ordered In<sub>0.5</sub>Ga<sub>0.5</sub>As<sub>0.5</sub>Sb<sub>0.5</sub> (Cm) was studied in vdW-DF-C09, where its calculated band gap equals 0.00 eV.
Within GW (G₀W₀@PBE), ordered Si<sub>0.5</sub>Ge<sub>0.5</sub> (Pmma) (under uniaxial strain of -1.6% in the [001] direction) is found to have a calculated band gap of 0.80 eV. In the lab, Si0.5Ge0.5 (alloy, amorphous) shows an optical gap of 1.45 eV (film, hydrogenated a-Si,Ge:H, about 50 at.% Ge, glow discharge, Tauc plot).
Within PBE+D3(BJ), TaPtSe<sub>4</sub> (P2/m) (at 2 GPa) is found to have a calculated band gap of 0.00 eV.
AlYO<sub>3</sub> (P3m1) (-1% isotropic strain within the (0001) plane) was studied in GGA-PBEsol, where its calculated band gap equals 2.91 eV.
AgCu<sub>2</sub>Al (R3m) (at the lattice parameters of CoCu<sub>2</sub>Al) was studied in GGA-PBEsol, where its calculated band gap equals 0.00 eV.
CoNiCuIn (F-43m) was studied in GGA-PBE, where its calculated band gap equals 0.00 eV.
Li<sub>2</sub>TaVO<sub>6</sub> (R3) (under uniaxial strain of +1% in the [0001] direction) was studied in optB88-vdW, where its calculated band gap equals 2.40 eV.
GaSe (P6<sub>3</sub>/mmc) (at the lattice parameters of GaS) was studied in HSE, where its calculated band gap equals 1.52 eV. Experiment gives unstrained GaSe (hexagonal, P63/mmc) a band gap of 2.04 eV.
Within HSE, Ga3AlAs3Sb (P3m1) (-2.4% biaxial strain in the (10-10) plane) (remark: doubtful: the step to a band edge, which was taken from another method's bands, may not hold here) is found to have a calculated band gap of 0.00 eV.
ordered KTa<sub>0.5</sub>Nb<sub>0.5</sub>O<sub>3</sub> (P4mm) (under uniaxial strain of -1.5% in the [100] direction) was studied in HSE06@PBE, where its calculated band gap equals 3.51 eV. Measurements on unstrained KTa0.5Nb0.5O3 (alloy) find a band gap of 3.6 eV.
Within PW91, ordered Sn<sub>0.25</sub>Si<sub>0.25</sub>Ge<sub>0.5</sub> (P-4m2) (under uniaxial strain of -2% in the [100] direction) is found to have a calculated band gap of 0.00 eV.
Within LDA, ordered Ta<sub>0.8</sub>Nb<sub>0.2</sub>N (Amm2) (-3% isotropic strain within the (001) plane) is found to have a calculated band gap of 0.00 eV.
Within HSE, WMo3S6Te2 (Imm2) is found to have a calculated band gap of 0.65 eV.
NaAs (P4/mmm) was studied in SCAN, where its calculated band gap equals 0.00 eV.
Within PBE0@PBE, rock-salt RbBr (Fm-3m) is found to have a calculated band gap of 6.26 eV. In experiments on RbBr (Fm-3m), the optical gap is 6.6 eV (lowest absorption peak).
Within HSE06@PBE, GaAl2AsSb2 (Imm2) (at 6 GPa) is found to have a calculated band gap of 1.25 eV.
GeS (R3m) (+0.75% isotropic strain within the (0001) plane) was studied in GW (G₀W₀@PBE) (remark: doubtful: the step to a band edge, which was taken from another method's bands, may not hold here), where its calculated band gap equals 0.22 eV. Experiment gives unstrained GeS (Pnma) a band gap of 1.65 eV.
Within HSE06@PBE, MgO (P6<sub>3</sub>mc) is found to have a calculated band gap of 5.06 eV. Experiment gives MgO (Fm-3m) a band gap of 7.7 eV (direct, optical).
Within GGA-PBEsol, a 2D slab of GaSbSeTe<sub>2</sub> (at the lattice parameters of InSbSeTe<sub>2</sub>) is found to have a calculated band gap of 0.22 eV.
Within GLLB-SC, SiPCl (P1) (under uniaxial strain of -0.8% in the [001] direction) is found to have a calculated band gap of 1.64 eV.
YTaO4 (P-4m2) was studied in GGA-PBEsol, where its calculated band gap equals 2.30 eV. As measured, YTaO4 (phase not stated) has an optical gap of 5.0 eV (luminescence excitation spectrum).
K<sub>2</sub>IrMoO<sub>6</sub> (P4/mmm) was studied in r²SCAN, where its calculated band gap equals 0.00 eV.
Within SCAN, Sc<sub>2</sub>GaN<sub>3</sub> (P-3m1) (at the lattice parameters of Sc<sub>2</sub>InN<sub>3</sub>) is found to have a calculated band gap of 1.30 eV.
Within GW (G₀W₀@PBE), InGa3N4 (P3m1) is found to have a calculated band gap of 1.43 eV. Measurements on InGa3N4 (alloy, P63mc) find a band gap of 2.55 eV (film, 105 nm, 295 K, optical transmission).